First-principles data

Task: estimate the LAK result for NbS2Cl2 [#12].
Answer: lattice constant a 6.382 Å, lattice constant b 11.252 Å, lattice constant c 6.812 Å and cell angle β 111.11 degrees
Experiment gives NbS2Cl2 (C2/m) a = 6.278, b = 11.091, c = 6.693 Å (crystal structure determination, on the paper's own axes).

Q: What does DFT-LDA give for rock-salt HfC [Fm-3m]?
A: The isotropic shear modulus is 198 GPa, the isotropic Young's modulus is 475 GPa, the isotropic Poisson's ratio is 0.198, the elastic constant C11 is 570 GPa, the elastic constant C12 is 108 GPa and the elastic constant C13 is 108 GPa.
Experiment gives it a shear modulus of 193 GPa (B1 NaCl), a Young's modulus of 428 GPa (nanoindentation), a Poisson's ratio of 0.17 (rock salt), a C11 of 500 GPa and a C12 of 114 GPa (B1 NaCl, 298 K).

Task: estimate the r2SCANh result for Mg3Sb2 [P-3m1] (on the r2SCAN+rVV10 structure).
Answer: theoretical band gap 0.94 eV
Experiment gives Mg3Sb2 (P-3m1) a band gap of 0.82 eV (α, 298 K).

Q: What does OFR2 give for filled skutterudite CeFe4P12 [#204]?
A: The spin moment of Ce is 0.00 μB.

Task: estimate the an optimally tuned hybrid with spin-orbit coupling result for TlPbI3 [#63] (r2SCAN+rVV10 optimized structure).
Answer: theoretical least direct gap 2.51 eV
Measurements on it find a band gap of 2.23 eV (powder, 295 K, diffuse reflectance).

Task: estimate the diffusion Monte Carlo result for cotunnite-type PbBr2 (r2SCAN+rVV10 optimized structure).
Answer: cohesive energy 3.07 eV per atom
When it is measured, the cohesive energy is 166.3 kcal/mol, or 2.404 eV per atom.

Q: What does r2SCANh give for hexagonal La2O3?
A: The volume is 16.4 Å³ per atom.
In the lab, La2O3 (Ia-3) shows a volume of 18.62 Å³/atom (diffraction).

Task: estimate the PBE+D3 result for B4C [Cm] (remark: in the model cell's axes, which needn't be the real crystal's).
Answer: elastic constant C11 505 GPa, elastic constant C12 103 GPa, elastic constant C13 93.9 GPa, elastic constant C33 564 GPa, elastic constant C44 204 GPa and elastic constant C66 189 GPa

Q: What does r2SCANh give for dolerophanite (Cu2O(SO4))?
A: The lattice constant a is 9.351 Å, the lattice constant b is 6.289 Å, the lattice constant c is 7.642 Å and the cell angle β is 122.46 degrees.
In experiments on it, a = 9.37, b = 6.319, c = 7.639 Å (on the paper's own axes).

Q: What does HSE06, corrected for spin-orbit coupling give for Rh2VSn [#139]?
A: The formation energy is -0.78 eV per atom.

Q: What does BEEF-vdW give for alpha-MoO3 [Pnma]?
A: The volume is 14.4 Å³ per atom.
Experimentally, it has a volume of 12.69 Å³/atom (diffraction).

Q: What does HSE06 hybrid DFT give for Ag4V2O7 [#61] (using the r²SCAN-relaxed structure)?
A: The theoretical least direct gap is 2.74 eV.

Task: estimate the B3LYP result for tetragonal CsAuBr3 perovskite.
Answer: lattice constant a 8.191 Å and lattice constant c 12.106 Å
In the lab, it shows a = 7.759, c = 11.308 Å (tetragonal distorted perovskite, powder X-ray diffraction).

Task: estimate the MS2 result for AlN [#216].
Answer: TO phonon at Γ 665 cm⁻¹
As measured, it has a zone-centre TO phonon of 655 cm⁻¹ (zincblende).

Q: What does PBE+U give for Ba2CoWO6 [Fm-3m]?
A: The formation energy is -2.54 eV per atom.

Q: What does PBE0 give for corundum-type Mg4Nb2O9?
A: The electronic permittivity is 3.62.

Q: What does r2SCANh give for celestine (SrSO4)?
A: The electronic permittivity is 2.62.

Task: estimate the B3LYP result for Ba2V2Te2O11 [#11].
Answer: theoretical least direct gap 5.02 eV

Task: estimate the GGA-PBEsol result for Eu2O2(SO4) [C2/c].
Answer: formation energy -2.47 eV per atom

Q: What does PBE0 give for olivine-type Tm2ZnS4?
A: The volume is 23.2 Å³ per atom.
When it is measured, the volume is 23.21 Å³/atom (diffraction).

Q: What does MACE-MPA-0 (a learned potential that was trained on PBE), at its own relaxed structure and not DFT's give for ReCl3 [R-3m]?
A: The formation energy is -0.68 eV per atom.
As measured, it has a formation enthalpy of -264 kJ/mol (298 K).

Task: estimate the r2SCAN+D3 result for B1 RbCl.
Answer: formation energy -2.29 eV per atom
Experiment gives it a formation enthalpy of -430.5 kJ/mol, or -2.231 eV/atom (298 K).

Task: estimate the BLYP result for Ba2ZnSi2O7 [#15].
Answer: volume 15.9 Å³ per atom
As measured, it has a volume of 14.81 Å³/atom (293 K, diffraction).

Q: What does r2SCANh give for rock-salt BaO?
A: The electronic permittivity is 3.71.
In experiments on it, the electronic permittivity is 3.83 (rocksalt).

Q: What does B3LYP give for rock-salt CoO [Fm-3m]?
A: The lattice constant a is 4.295 Å.
When it is measured, a = 4.25 Å (rock salt).

Task: estimate the r2SCAN+rVV10 result for Na7Co2O6 [#15].
Answer: volume 13.8 Å³ per atom
In the lab, Na7Co2O6 (C2/c) shows a volume of 14.47 Å³/atom (diffraction).

Q: What does RPA give for Ni3P [#82] (using the r²SCAN-relaxed structure)?
A: The bulk modulus is 202 GPa.
Experiment gives it a bulk modulus of 195 GPa (295 K, synchrotron XRD in a diamond anvil cell with neon).

Q: What does DFT-LDA give for crocoite (PbCrO4)?
A: The isotropic shear modulus is 24.7 GPa, the isotropic Young's modulus is 65.3 GPa, the isotropic Poisson's ratio is 0.323, the elastic constant C11 is 133 GPa, the elastic constant C12 is 28.9 GPa and the elastic constant C13 is 39.9 GPa.

Q: What does r2SCAN+rVV10 give for ZrCl4 [#13]?
A: The lattice constant a is 6.307 Å, the lattice constant b is 7.341 Å, the lattice constant c is 6.214 Å and the cell angle β is 109.05 degrees.
Experimentally, it has a = 6.361, b = 7.407, c = 6.256 Å (X-ray diffraction, on the paper's own axes).

Q: What does LC-ωPBE give for Dy4GaSbS9 [#41] (using the r²SCAN-relaxed structure) (remark: 4f levels left out)?
A: The theoretical band gap is 7.91 eV.
In the lab, it shows a band gap of 2.58 eV (orthorhombic).

Q: What does revPBE give for Li2ZrF6 [P-31m]?
A: The lattice constant a is 5.164 Å and the lattice constant c is 4.765 Å.
Experimentally, it has a = 4.98, c = 4.66 Å.

Task: estimate the GGA-PBE result for thortveitite-type Mn2P2O7.
Answer: static dielectric constant 13.2
Measurements on Mn2P2O7 (C2/m) find a static permittivity of 7.34 (ceramic, microwave frequency).